Calculated properties

According to PBEsol, VTiO4 (P21/c) (biaxial ε_∥ = -1%, (001) plane) has a net magnetization of 0.17 μ_B/atom.

At the PBE level, Ga3BAs4 (P-43m) shows a cell volume per atom of 21.2 A^3/atom.

According to RPBE, W3NbS8 (P-6m2) (remark: doubtful) has a DOS within ~0.4 eV of E_F of 0.186 states/eV per atom.

According to PBEsol, ZrHf3CN3 (Pmm2) (biaxial ε_∥ = -2%, (001) plane) has a DOS within ~0.2 eV of E_F of 0.270 states/eV per atom, an elastic strain energy of 17.75 meV per atom and a mean biaxial stress (tension positive) of -12.37 GPa.

In the lab, ZrSiO4 (I41/amd) shows a band gap of 7.1 eV (estimate from synchrotron-excited luminescence spectra). According to PBE, ZrSiO4 (Cmmm) has a calculated band gap of 1.20 eV.

At the PBEsol level, orthorhombic zinc silicon nitride ((010) in-plane biaxial strain of +2.4%, no out-of-plane cell relaxation) shows an elastic strain energy of 17.43 meV per atom and a mean biaxial stress (tension positive) of 10.96 GPa.

At the PBE+D3(BJ) level, MoSTe (P3m1) (biaxial ε_∥ = +0.8%, (0001) plane) shows a cell volume per atom of 20.7 A^3/atom.

According to PBE, TaSbSe5 (Cmcm) has a formation energy from the elements of -0.04 eV atom⁻¹.

At the PBE level, Ti2CO6 (C222) shows a crystallographic density D_x of 2.438 g/cm^3, a ⟨d_NN⟩ of 1.579 angstrom, an a of 5.482 angstrom, a unit-cell parameter b of 8.751 angstrom, a unit-cell parameter c of 5.785 angstrom and a ⟨d_NN⟩ (C site, 4-fold coordination) of 1.388 angstrom.

According to PBE, PdCo3 (R-3m) (-2.25% biaxial strain in the (0001) plane) (remark: doubtful) has an elastic strain energy of 16.11 meV per atom.

According to rev-vdW-DF2, AuGaO2 (P4mm) has a formation energy from the elements of -0.51 eV atom⁻¹.

According to SevenNet-0 (machine-learned potential), MgTi2S2Se2 (C2/m) (remark: without LO-TO splitting) has a maximum zone-center phonon frequency (no LO-TO splitting) of 308 cm-1.

According to SevenNet-0 (machine-learned potential), FeMgBaH6 (F-43m) has a cell volume per atom of 10.8 A^3/atom.

According to PBEsol, ordered RbCl0.6Br0.4 (Immm) (biaxial ε_∥ = +1%, (001) plane) has a longest Rb bond length in the first coordination shell of 3.420 angstrom and an ε_zz (z normal to the (001) plane) of -0.817 %.

At the PBE+SOC level, ordered Ba0.25Sr0.75 (Fm-3m) shows a bulk elastic modulus of 11 GPa.

According to MACE-MPA-0 (machine-learned potential), ordered CdS0.5Se0.25Te0.25 (P3m1) has a min. optical phonon freq. at Γ (imag. as negative) of 26.80 cm-1.

According to r2SCAN, TiSnBa2O6 (P4/mmm) (biaxial ε_∥ = +1.6%, (001) plane) has a calculated lowest direct band-gap energy E_dir of 3.177 eV.

According to PET-MAD-S 1.6 (machine-learned potential), La5Si3 (I4/mcm) (shear strain of +2.4% between the [100] and [001] directions) has an elastic strain energy of 1.427 meV per atom and a shear stress of 0.678 GPa.

According to EAM (force field), AlCuAgPt (Pmmm) (at 9 GPa) (remark: doubtful: it relaxed to a cell whose proportions differ from the given one's by over 8%) has a cell volume per atom of 13.8 A^3/atom.

As measured, PbS0.5Se0.5 (alloy, Fm-3m) has a band gap of 0.33 eV (300 K). At the PBEsol level, ordered PbS0.5Se0.5 (P4/mmm) shows a calculated band gap of 0.21 eV.

At the PBE level, Cu2NiCo (Pmm2) shows a net magnetization of 0.50 μ_B/atom.

When SrPd5 (P6/mmm) is measured, the volume is 18.66 Å³/atom (diffraction). According to MACE-MPA-0 (machine-learned potential), SrPd5 (P6/mmm) has a cell volume per atom of 19.3 A^3/atom.

According to PBE, SnHfPb2O6 (P4/mmm) has a calculated lowest direct band-gap energy E_dir of 2.451 eV.

At the MACE-MPA-0 (machine-learned potential) level, Al2CoB6 (R-3m) shows a formation energy from the elements of 0.01 eV atom⁻¹.

According to CHGNet 0.3.0 (machine-learned potential), PdNi3Mn4 (Im-3m) (at 4 GPa) has a cell volume per atom of 12.8 A^3/atom.

At the PBE level, ordered Ga0.5In0.5N (P4/nmm) shows a crystallographic density D_x of 7.634 g/cm^3, a ⟨d_NN⟩ of 2.117 angstrom, an a of 3.215 angstrom, a unit-cell parameter c of 8.947 angstrom and a ⟨d_NN⟩ (Ga site, 6-fold coordination) of 2.216 angstrom.

According to PBE+D3(BJ), ReMo2NbS8 (Imm2) (biaxial ε_∥ = -0.75%, (010) plane) has a longest S bond length in the first coordination shell of 2.441 angstrom and an ε_zz (z normal to the (010) plane) of 0.262 %.

At the PET-MAD-S 1.6 (machine-learned potential) level, PdIn (Pm-3m) (-1.5% uniaxial strain along [001]) (remark: without LO-TO splitting) shows a maximum zone-center phonon frequency (no LO-TO splitting) of 134 cm-1.

According to PBE, MnMgSe2 (Cm) (biaxial ε_∥ = +0.5%, (001) plane) has a net magnetization of 1.25 μ_B/atom.

According to MACE-MPA-0 (machine-learned potential), ordered Sn0.5Si0.5O2 (P-421m) ((001) in-plane biaxial strain of +1.5%, no out-of-plane cell relaxation) has an elastic strain energy of 5.573 meV per atom and a mean biaxial stress (tension positive) of 5.534 GPa.

At the PBE level, silicon (Si) (Ia-3) shows a min. optical phonon freq. at Γ (imag. as negative) of 155.4 cm-1.

According to r2SCAN, CuCdSn2O4 (Amm2) has a maximum site-projected spin moment of 0.586 μ_B.